First-principles data

PtPdGeSi (space group No. 26), (010) surface plane, d_slab = 12.2 Å
functional: MS2
work function: 4.31 eV

rock-salt TaC (space group Fm-3m), (001) surface, 11.2 Å film
functional: MS2
work function: 3.61 eV
measured: work function = 4.3 eV ((001) face, experiment quoted from Aizawa)